Simulation summary

Compound; Symmetry; System; Theory; Result; measured
PbSnO3; Fd-3m; at 2 GPa; r²SCAN+SOC; cell volume per atom 14.8 Å³/atom; PbSnO3 (Fd-3m) at ambient pressure: volume 15.39 Å³/atom (diffraction)
chalcopyrite ZnSnAs2; I-42d; +1.5% biaxial strain in the (001) plane; HSEsol; computed bandgap 0.42 eV; unstrained ZnSnAs2 (I-42d): band gap 0.7 eV